Calculated properties

compound; symmetry; system; theory; result; expt.
Au(TeO3)Br; P-1; -; r2SCAN+rVV10; calculated direct band gap 1.63 eV; -
Sr8Bi11AsO38; P2; -; r2SCANh; magnetization M 0.0 μ_B/atom; -
MgAuZn; Pnma; -; r2SCAN+rVV10; enthalpy of formation -0.4 eV/atom; -
Mg15Zn16SnS32; I-4m2; -; r2SCANh; calculated electronic band gap 2.1 eV; -
(111)-oriented Sr2NiGe3 surface; Fmmm; treated as non-magnetic; PBEsol; WF 3.5 eV; -
NaCuZrSe3; Cmcm; -; HSE06; "calculated direct band gap 0.97 eV; calculated E_g^SOC 0.86 eV"; NaCuZrSe3 (Pnma): band gap = 1.0 eV (powder, diffuse reflectance), optical gap = 1.0 eV (at an unstated temperature, by diffuse reflectance, on a powder)
NiGa7(BF4)8; P1; -; HSE06; calculated direct band gap 2.71 eV; -
(001)-oriented FeNi2 surface; I41/amd; -; r2SCAN; WF 4.7 eV; -